ordered SnS0.4Se0.8Te0.8 [P3m1] was studied in r²SCAN+rVV10, where its volume equals 28.1 Å³/atom.
Within GFN1-xTB (tight binding), zirconium monosulfide [P63mc] is found to have an elastic Debye temperature of 290.7 K.
C9H8BrNO2 [P-1] (external pressure of 2 GPa) was studied in HSE06+D3, where its volume equals 9.4 Å³/atom. In experiments on C9H8BrNO2 (P-1) at ambient pressure, the volume is 11.08 Å³/atom (296 K, diffraction).
Within PBEsol, ordered Hg0.25Zn0.75Se0.25Te0.75 [Amm2] is found to have a calculated band gap of 0.00 eV.